Calculated properties

When Rb3AuO2 (space group R-3c, no. 167) is calculated with SevenNet-0 (machine-learned potential), the volume is 26.6 Å³ per atom.

When Ge2HfN4 (space group Pm, no. 6) (biaxial ε_∥ = +3%, (010) plane) is calculated with DFT (PBEsol), the volume is 14.4 Å³ per atom.

We ran rigid-ion Morse (force field) on SrTiO3 (space group R3m, no. 160) (biaxial ε_∥ = +1.5%, (11-20) plane) (remark: doubtful) and found that its volume is 12.3 Å³ per atom. In experiments on unstrained SrTiO3 (Pm-3m), the volume is 11.91 Å³/atom (diffraction).

When hcp Y is calculated with PET-OMat-S (machine-learned potential), the volume is 32.9 Å³ per atom. In experiments on Y (P63/mmc), the volume is 33.01 Å³/atom (diffraction).

When SrIn2As2 (space group P63/mmc, no. 194) is calculated with DFT (PBEsol), the volume is 28.0 Å³ per atom.

We ran DFT (PBEsol) on ZrNi4Ag (space group F-43m, no. 216) and found that its volume is 12.8 Å³ per atom.

We ran PET-OMat-S (machine-learned potential) on Bi2RuAlO6 (space group P4/mmm) (at 8 GPa) and found that its volume is 11.3 Å³ per atom.

We ran SevenNet-l3i5 (machine-learned potential) on Bi2Se (space group P-3m1, no. 164) (biaxial ε_∥ = +2.4%, (10-10) plane) and found that its volume is 33.2 Å³ per atom.

We ran DFT (PBEsol) on MgCdTe2 (space group P-4m2, no. 115) and found that its volume is 33.8 Å³ per atom.

We ran DFT (LDA) on FeCoPtNi (space group Pmmm) and found that its volume is 11.6 Å³ per atom.

When KNaH2 (space group P4/mmm) is calculated with PET-OMat-S (machine-learned potential), the volume is 19.0 Å³ per atom.

We ran PET-OMAD-S+D3(BJ) (machine-learned potential) on Pb2ZrTiO6 (space group P4mm, no. 99) (ε_[100] = +0.75%, uniaxial) and found that its volume is 13.1 Å³ per atom.

We ran PET-OMat-S (machine-learned potential) on Nb2Ni3Ag (space group R-3m) and found that its volume is 14.2 Å³ per atom.

We ran MACE-MPA-0 (machine-learned potential) on GaAl3O6 (space group Pm, no. 6) and found that its volume is 9.7 Å³ per atom.

When PtAg (space group P4/mmm) is calculated with PET-OMAD-S (machine-learned potential), the volume is 15.7 Å³ per atom.

We ran DFT (PBE) on Ba2SrTi3O9 (space group P4/mmm, no. 123) (ε_[001] = -0.5%, uniaxial) and found that its volume is 12.7 Å³ per atom.